DFT results

| Crystal | Space group | Case | Method | Remark | Result | measured |
|---|---|---|---|---|---|---|
| trigonal Zr2TiS6 | P-3m1 | point defect Zr_{Ti}[0], 36-atom host supercell, chemical potentials taken from the elemental phases | r²SCAN+D3(BJ) | - | defect formation energy -1.10 eV | - |
| tetragonal V8Co | I4/mmm | - | DFT (LDA) | - | average DOS within approximately ±0.2 eV of the Fermi level 1.149 states/eV per atom | - |
| antifluorite lithium oxide(3 1 1) surface | - | 9.7-Å-thick slab | r²SCAN+D3(BJ)-ATM | - | surface energy per unit area 1.95 J/m2 | - |
| orthorhombic V12CuGe3 | Pmmm | point defect Cu_{V}[0] (site 3 of 5), 32-site supercell | r²SCAN+D3(BJ) | - | average DOS within approximately ±0.4 eV of the Fermi level 1.110 states/eV per atom | - |
| monoclinic Pd6ZnIn5 | C2/m | - | DFT-PBEsol | doubtful: it relaxed to a cell whose proportions differ from the given one's by over 8% | average volume per atom 16.6 Å³/atom | - |
| rhombohedral Mg4Au3Cu | R-3m | - | DFT-HSE06 | - | average DOS within approximately ±0.4 eV of the Fermi level 0.244 states/eV per atom | - |
| BaZn3Al4 | P4/mmm | - | DFT (LDA) | doubtful | average DOS within approximately ±0.4 eV of the Fermi level 0.346 states/eV per atom | - |
| triclinic Pd13Ni2 | P-1 | - | MACE-MPA-0 (machine-learned potential) | - | polycrystalline shear modulus in the Voigt-Reuss-Hill approximation 49.17 GPa; Young's modulus E in the Hill approximation 133.0 GPa; νH 0.352; aggregate compressional wave velocity VP 4.402 km/s; aggregate shear-wave velocity VS 2.102 km/s; Debye temperature from elastic constants 285.8 K | - |
| tetragonal Ti6CBi2 | I4/mmm | - | WC | doubtful: it includes the strain energy of another functional's geometry | ΔHf -0.32 eV/atom | - |
| In5NP2As2 | Cm | (010) surface, 4.1 Å film | DFT-r2SCAN | - | IP 5.61 eV | - |
| NaHgSe | C2/m | - | r²SCAN-L | - | harmonic mean of the directional hole effective masses 0.625 m0 | - |
| tetragonal MnAu3(1 0 0) surface | I4/mmm | 6.0-Å-thick slab | DFT-PBEsol | - | surface energy per unit area 1.39 J/m2 | - |
| trigonal CoNi | P-3m1 | - | DFT (LDA) | - | average DOS within approximately ±0.2 eV of the Fermi level 1.000 states/eV per atom; average electron speed at the Fermi level 3.063 10⁵ m/s; spin polarization ratio near the Fermi energy -69.24 %; largest single-site spin moment (m_max) 1.668 μB | CoNi (alloy, Fm-3m): ordered moment 1.8 μB (for Co, neutron diffuse scattering) |
| TiCu2Al | P63/mmc | Fe substituting for Cu, 1 in 16 | PET-OMat-S (machine-learned potential) | - | substitution energy E_sub -0.15 eV | - |
| orthorhombic AuCu4Sn3 | Pmm2 | - | DFT-PBEsol | - | average DOS within approximately ±0.4 eV of the Fermi level 0.404 states/eV per atom | - |
| Pd8Zn2Se | P4/mmm | neutral Se vacancy, 44-atom cell, from the pure elements | PET-MAD-S 1.6 (machine-learned potential) | - | defect formation energy 2.40 eV | - |
| tetragonal Ba4Sr4Ca5(1 0 0) surface | I4/m | 7.4-Å-thick slab | DFT-HSE06 | - | E_vac − EF 2.35 eV | - |
| tetragonal CoAlGe | P4/nmm | - | DFT-PBEsol | - | average volume per atom 13.9 Å³/atom | - |
| tetragonal tungsten trioxide | P4/nmm | point defect Ti_{W}, 25% Ti doping | SCAN | - | theoretical largest Eg near the Fermi energy 1.621 eV; theoretical ε(lowest unoccupied) − ε(highest occupied) 0.000 eV | undoped WO3 (P21/c): band gap 2.7 eV (indirect) |
| UMn4P2 | P42/mnm | (100) surface, 3.5 Å film | DFT-r2SCAN | - | average DOS within approximately ±0.2 eV of the Fermi level 0.754 states/eV per atom; spin polarization ratio near the Fermi energy 8.06 %; largest single-site spin moment (m_max) 3.735 μB | - |
| tetragonal Nb2Au | P4/nmm | - | r²SCAN+rVV10 | - | ΔHf -0.14 eV/atom | - |
| tetragonal YAlN2 | P-4m2 | point defect v_{Y}[0], 32-atom host supercell, chemical potentials taken from the elemental phases | DFT (LDA) | doubtful: it includes the strain energy of another functional's geometry | defect formation energy 7.92 eV | - |
| Eu | P63/mmc | (10-10) surface, 9.9 Å film | DFT-PBEsol | - | total magnetic moment per atom 7.67 μB/atom | - |
| cubic La4AsN3 | Pm-3m | - | MACE-MPA-0 (machine-learned potential) | - | Debye temperature from elastic constants 349.0 K | - |